When InSe (phase not stated) is measured, the band gap is 1.32 eV (0 K). Calculations on indium monoselenide (InSe) in No. 58 with PBEsol (remark: doubtful: the k-points may have missed a band edge, or a crossing of bands) yield a calculated widest gap near the Fermi level of 0.411 eV and a calculated gap between filled and empty levels of 0.411 eV.
With PBE, we obtain for Hf2ZrTi3C2N4 in Amm2 a formation energy of -1.47 eV per atom.
With r2SCAN, we obtain for a neutral Zr-on-Hf antisite (Zr_{Hf}) (site 2 of 2) in ordered Hf0.75Zr0.25O2 in No. 121 (supercell size: 48 atoms, reference: pure elements) (remark: doubtful) a formation energy of 0.10 eV.
With PBE, we obtain for IrCoGeSi in P21 a volume of 13.1 Å³ per atom.
Calculations on CdNiSn2 in No. 164 with PBE (remark: doubtful: it includes the strain energy of another functional's geometry) yield a formation energy of -0.10 eV per atom.
With r2SCAN+rVV10, we obtain for the (100) surface plane of CoNi2Si6 in No. 71 (7.6 Å thick) a work function of 5.04 eV.
With PET-OMAD-S (machine-learned potential), we obtain for Bi incorporated on the Te sublattice (Bi_{Te}) (next to 3 Re) in MoRe3S4Te4 in No. 160 (substitution level 1/8) a substitution energy of 0.67 eV.
With rSCAN, we obtain for silicon disulfide (SiS2) in No. 137 a mean electron effective mass of 0.39 electron masses.
Calculations on a neutral Zn-on-Mg antisite (Zn_{Mg}) in MgO3Zn2 in No. 4 (supercell size: 24 atoms, reference: pure elements) with r2SCAN yield a formation energy of 2.52 eV.
Calculations on the (001) surface plane of MnP-type cobalt arsenide (5.9 Å thick) with LDA yield a work function of 4.99 eV.
In experiments on CoFe (Pm-3m), the volume is 11.66 Å³/atom (diffraction). With PET-OMat-S (machine-learned potential), we obtain for B2 CoFe in No. 221 a volume of 11.5 Å³ per atom.
Calculations on AuGeSc in No. 216 with HSE06 yield a calculated band gap of 0.49 eV.
With PBE, we obtain for the (010) surface plane of ordered In0.5Ga0.5P0.5As0.5 in No. 8 (6.1 Å thick) an electron affinity of 4.61 eV.
Measurements on MoS2 (P63/mmc) find an electron affinity of 4 eV. Calculations on a 2D form of rhombohedral molybdenum disulphide (2-layer stack) with HSE06@PBE (remark: doubtful) yield an electron affinity of 3.87 eV.
With PBEsol, we obtain for a neutral vacant P site (Va_{P}) (next to 2 Al and 2 In) in Al2InP3 in No. 44 (supercell size: 30 atoms, reference: pure elements) a formation energy of 3.06 eV.
Calculations on GaIn5N6 in No. 156 with MS2 yield a calculated gap between filled and empty levels of 0.000 eV.
With WC, we obtain for the (11-20) surface plane of FeMnSSe in No. 160 (3.5 Å thick) (remark: doubtful) a work function of 4.67 eV.
Calculations on the (100) surface of Ga3Al2As5 in Imm2 (4.1 Å film) with PBE0@PBE yield an electron affinity of 3.10 eV.
When bulk CdSe (P63mc) is measured, the band gap is 1.7 eV (300 K). With rVV10, we obtain for the (10-10) surface of wurtzite CdSe in P63mc (14.8 Å film) a calculated band gap of 0.92 eV.
With PBE+D3(BJ), we obtain for a neutral F interstitial in wurtzite GaN in P63mc (36-atom cell, N-rich) (remark: doubtful: it includes the strain energy of another functional's geometry) a formation energy of 1.16 eV.
Calculations on the (001) surface plane of CoIrSi2 in No. 4 (13.9 Å thick) with LDA (remark: doubtful: it includes the strain energy of another functional's geometry) yield a surface energy of 1.93 J/m².
With r2SCAN, we obtain for the (11-20) surface of O3-type NaCrS2 in R-3m (3.5 Å film) a largest spin moment on one atom of 2.727 μB.
Calculations on a neutral Al vacancy (site 5 of 6) in Al6PAs2Sb3 in Pm (48-atom cell, from the pure elements) with MACE-MPA-0 (machine-learned potential) yield a formation energy of 1.58 eV.
Experimentally, SiO2 (amorphous) has an electron affinity of 0.9 eV (298 K). Calculations on the (001) surface plane of moganite (silicon dioxide) (3.4 Å thick) with HSE06@PBE yield an electron affinity of 3.13 eV.